Computed values

crystal  symmetry  system  functional  volume [Å³/atom]  lab value
monoclinic InGaAl4Sb4As2  Cm  -  PET-OMAD-S (machine-learned potential)  27.7  -
Cu2ZnSnS4  I-4  +2.4% biaxial strain in the (110) plane  PBEsol  20.0  unstrained Cu2ZnSnS4 (I-4): volume = 20.02 Å³/atom (293 K, diffraction)
orthorhombic Sr3CaO4  Cmmm  -  PBEsol  16.1  -
p-chloranil (C6Cl4O2)  -  4.5 GPa  rVV10  13.9  C6Cl4O2 (P21/c) at ambient pressure: volume = 17.01 Å³/atom (100 K, diffraction)
Al4B2As5Sb  P3m1  -  LDA  20.2  -
RuO2  P42/mnm  +1% biaxial strain in the (110) plane  GFN1-xTB (tight binding)  10.7  unstrained RuO2 (P42/mnm): volume = 10.46 Å³/atom (diffraction)
tetragonal TiMo5Ir2  P-4m2  +3% uniaxial strain parallel to [100]  PBEsol  15.3  -
monoclinic MgBeMn2Te4  Cm  +3% uniaxial strain parallel to [010]  SevenNet-l3i5 (machine-learned potential)  30.6  -
monoclinic Ba4CrCuF12  C2/m  -  r2SCAN  15.6  -
RuIr8  I4/mmm  -3% uniaxial strain along [100]  MACE-MPA-0 (machine-learned potential)  14.1  -
rhombohedral La4RhAg2In  R-3m  -  PBEsol  25.8  -
monoclinic In4Sn4BiSb3  Pm  -  PET-MAD-S 1.6 (machine-learned potential)  30.1  -
In3Al2BSb6  P3m1  -  optPBE-vdW  31.7  -
triclinic CuWO4  -  +1% uniaxial strain parallel to [001]  SOGGA  11.0  unstrained CuWO4 (P-1): volume = 11.10 Å³/atom (diffraction)
MgCdB4  Cm  -  r2SCAN  10.3  -
orthorhombic CoAlSi  Pnma  -  r2SCAN  13.3  -
triclinic Pd2TeSeS2  P1  (001) plane strained biaxially by -1%  PBEsol  21.1  -
PtAg  Pmmn  -  PBEsol  15.7  -
rhombohedral In4Al3Sb7  R3m  (0001) plane strained biaxially by -1.5%  MACE-MPA-0 (machine-learned potential)  32.7  -
Ge3Sn5  Fmm2  -  r2SCAN  30.4  -
cubic TiVCo4  F-43m  -  r2SCAN  12.2  -
trigonal SrCu2GeO4  P3_221  -  r2SCAN  12.9  -
Cs2AgBiBr6 double perovskite  -  (111) plane strained biaxially by +2%  CHGNet 0.3.0 (machine-learned potential)  38.2  -
rhombohedral V4C3  R-3m  -  r2SCAN  9.7  -
rhombohedral Ga4SSe3Te2  R3m  -  r2SCAN+D3(BJ)  22.9  -
cubic HfMnIrRh  F-43m  -  PET-OMat-S (machine-learned potential)  15.9  -
cubic MoCr4Zn  F-43m  -  optPBE-vdW  12.9  -
rhombohedral TaWMoN3  R3  -  r2SCAN  10.3  -
rhombohedral In7P4As3  R3m  -  GFN1-xTB (tight binding)  27.2  -
rhombohedral K4CdCl6  R-3c  -  PBEsol  28.0  volume = 28.41 Å³/atom (diffraction)
tetragonal EuAgTeF  P4/nmm  -  PBEsol  21.0  -
SnGePb6  Pmm2  at 1.5 GPa  r2SCAN  37.0  -